Cu / DFT-PBEsol (remark: doubtful) / bulk modulus K: 174 GPa; vs lab value: bulk modulus 137.3 GPa (fcc, 300 K, resonant ultrasound spectroscopy)
MoO3, sheet, -1.6% biaxial strain in its plane / DFT-HSE06 / calculated E_g: 2.82 eV
cotunnite SrF2, [001], [010] shear strain component = +3.6% / DFT-PBE / lowest zone-center optical phonon frequency (negative if imaginary): 52.65 1/cm / ε_∞ (isotropic average): 2.368 / isotropically averaged refractive index n(λ → ∞): 1.539; vs lab value: unstrained SrF2 (Fm-3m): electronic permittivity 2.08 (square of refractive index, labelled sodium D line); unstrained SrF2 (PbCl2 type, Pnma): refractive index 1.482 (at 589 nm)
CsRbSn2I6 (space group P4/mmm) / mBJ / calculated minimum direct band gap: 0.508 eV; vs lab value: Cs0.5Rb0.5SnI3 (alloy, Pnma): band gap 1.5 eV (film, photoluminescence peak)
In3BP4 (space group No. 215), pressure: 1 GPa / GLLB-SC / calculated E_g: 1.03 eV
Co4GeSi3 (space group R3), at 1.5 GPa / DFT-PBE / lowest zone-center optical phonon frequency (negative if imaginary): 176.5 1/cm
S (space group No. 152), pressure: 1.5 GPa / PBE+D4 (remark: without LO-TO splitting) / top zone-centre optical mode: 445 1/cm; vs lab value: S (orthorhombic (rhombic), Fddd) at ambient pressure: highest zone-centre phonon 477 cm⁻¹ (100 K, Raman-active Ag internal mode, Raman scattering)
TiN / DFT (LDA) / near-Fermi-level density of states (DOS, window half-width ≈ 0.2 eV): 0.394 states/eV per atom / average Fermi velocity: 7.445 10⁵ m/s / VRH shear modulus G: 207.2 GPa / E_Hill: 512.3 GPa / C11: 692.2 GPa / C12: 139.4 GPa; vs lab value: shear modulus 192 GPa (cubic), Young's modulus 350 GPa, C11 625 GPa (cubic), C12 165 GPa (cubic)
Pt2Ir2GeSi3 (space group No. 6) / MACE-MPA-0 (machine-learned potential) / lowest zone-center optical phonon frequency (negative if imaginary): 53.92 1/cm
Pt (space group Fm-3m) / DFT-PBE / near-Fermi-level density of states (DOS, window half-width ≈ 0.2 eV): 1.869 states/eV per atom / average Fermi velocity: 4.131 10⁵ m/s
ZrNbN2 (space group No. 123) / DFT-PBEsol / volume per atom: 11.1 Å3/atom
γ-PtBi2, (0001) in-plane biaxial strain of -4.5%, no out-of-plane cell relaxation / DFT-PBEsol / near-Fermi-level density of states (DOS, window half-width ≈ 0.2 eV): 0.345 states/eV per atom / strain energy: 63.47 meV/atom / average of the two in-plane principal stresses (tension taken as positive): -9.916 GPa